DFT results

Ag3ZrF7 [No. 8] by r2SCAN → computed minimum direct energy gap 2.126 eV
GeC [P-6m2], -3% biaxial strain in the (0001) plane by HSEsol → computed minimum direct energy gap 3.041 eV
Mg4TaNbN6 [No. 8], +2.4% biaxial strain parallel to (100), zero out-of-plane strain by optB88-vdW → computed minimum direct energy gap 2.947 eV
NiAs-type MgSe [P63/mmc] by DD-RSH-CAM → computed minimum direct energy gap 3.628 eV [expt.: MgSe (zincblende, F-43m): band gap = 4.0 eV]
HgZn3Se3Te [No. 25] by HISS → computed minimum direct energy gap 1.688 eV, harmonic average of the effective mass of holes over crystal directions 0.264 m0
TeO2 [P212121] by r2SCAN → computed minimum direct energy gap 3.638 eV [expt.: TeO2 (alpha-TeO2 (paratellurite), P41212): smallest direct gap = 3.79 eV (powder, diffuse reflectance spectroscopy)]
Hf2CN4 [No. 164] by vdW-DF-cx → computed minimum direct energy gap 2.718 eV
ordered ZnS0.25Se0.75 [No. 121] by LDA → computed minimum direct energy gap 1.234 eV
SrCaZrPbO6 [R3], -0.8% uniaxial strain along [1-100] by r2SCAN → computed minimum direct energy gap 3.068 eV
CsRbCaCl4 [No. 107], -2.4% equibiaxial strain in (001) by HSE06 → computed minimum direct energy gap 6.524 eV
Sc2AlN3 [No. 139], +2% biaxial strain parallel to (001), zero out-of-plane strain by HSE06 → computed minimum direct energy gap 1.532 eV, E_strain 12.22 meV per atom, mean biaxial stress (tension positive) 9.105 GPa
GaAl5PAs5 [P3m1], +1.2% biaxial strain in the (0001) plane by HSE06 → computed minimum direct energy gap 1.977 eV
BeZnS2 [P-4m2] by DD-r2SCANH → computed minimum direct energy gap 4.699 eV
alpha-carbon monoxide, under 1.5 GPa pressure by HSE06+D3 → computed minimum direct energy gap 7.613 eV
Zn7S2Se3Te2 [No. 160] by HSEsol+SOC → computed minimum direct energy gap 0.906 eV
3R-tungsten disulphide [No. 160], uniaxially strained by -2.4% along [1-100] by HSE06+D3 → computed minimum direct energy gap 2.592 eV, E_strain 8.495 meV per atom, uniaxial stress σ (positive in tension) -6.419 GPa [expt.: unstrained WS2 (3R, R3m): smallest direct gap = 2.06 eV (77 K, A exciton transition energy, exciton binding not added)]
ordered Cd0.8Hg0.2Te [No. 119] by HISS → computed minimum direct energy gap 1.435 eV [expt.: Cd0.8Hg0.2Te (alloy, F-43m): band gap = 1.05 eV (300 K, optical transmission)]
TlNaS [P4/nmm] by HSE06 → computed minimum direct energy gap 1.926 eV
MgGa2GeN4 [No. 121] by DD-RSH-CAM → computed minimum direct energy gap 3.882 eV
AlBNP [No. 156], under 20 GPa pressure by M06-2X → computed minimum direct energy gap 4.953 eV
ordered Mg0.75Cd0.25O [No. 187], constrained to the Mg3ZnO4 lattice by revPBE0 → computed minimum direct energy gap 4.059 eV
Zn2SiSeS3 [P1] by r2SCAN → computed minimum direct energy gap 2.916 eV
strontium selenide [No. 160], constrained to the SrS lattice by PBE0 → computed minimum direct energy gap 4.348 eV [expt.: unstrained SrSe (Fm-3m): smallest direct gap = 4.47 eV (single crystal, optical spectra)]
AgAlS2 [R-3m] by HSE06 → computed minimum direct energy gap 3.205 eV [expt.: AgAlS2 (chalcopyrite, I-42d): band gap = 3.13 eV]
InAl2P2N [P3m1] by HISS → computed minimum direct energy gap 1.242 eV
Cs2MgGeCl6 [Fm-3m] by WC → computed minimum direct energy gap 3.305 eV
Cd2SSe [P-4m2], +4.5% biaxial strain in the (110) plane, other dimensions held by LDA → computed minimum direct energy gap 0.358 eV
TiTeSe2S2 [P-1], +3.6% biaxial strain in the (100) plane by r2SCAN+rVV10 → computed minimum direct energy gap 0.366 eV
ordered Cs0.5Li0.5I [No. 129], uniaxially strained by -1.5% along [001] by M06 → computed minimum direct energy gap 5.347 eV
InGa2P3 [No. 119], +1.2% equibiaxial strain in (001) by HSE06 → computed minimum direct energy gap 1.976 eV, E_strain 2.414 meV per atom, mean biaxial stress (tension positive) 1.474 GPa
CdI2-type hafnium disulphide, +4.5% shear deformation between [1-100] and [11-20] by r2SCAN0 → computed minimum direct energy gap 3.537 eV
CsPbO6I [No. 149], under 10 GPa pressure by PBEsol → computed minimum direct energy gap 1.877 eV